Crystal; Space group; Case; Method; Remark; Result; experiment
RbCdScN2; P-4m2, #115; on the lattice of RbMgScN2; PBE; -; total (electronic + ionic) dielectric constant 13.0; -
L10 TaIr; -; -; r2SCAN; -; mean atomic volume 15.9 Å3/atom; TaIr (Pmma): volume = 15.47 Å³/atom (diffraction)
TiMoN2; P-6m2, #187; -; SCAN; -; mean atomic volume 9.8 Å3/atom; -
wurtzite AlAs; -; -; PBEsol; doubtful; mean atomic volume 22.9 Å3/atom; AlAs (F-43m): volume = 22.67 Å³/atom (diffraction)
Ba2MnFeO6; P4/mmm, #123; -0.8% uniaxial strain along [100]; PBEsol; -; mean atomic volume 11.8 Å3/atom; -
MgCdZnO3; P3m1, #156; -1% biaxial strain in the (0001) plane; rSCAN; -; calculated smallest valence-to-conduction band gap at the same k-point 1.695 eV; -
Sr6VMn3O14; Amm2; -; PBE+U; -; total magnetic moment per atom 0.13 μ_B/atom; -
Si-I; -; -; PBE; -; mean atomic volume 20.5 Å3/atom; volume = 20.02 Å³/atom (300 K, diffraction)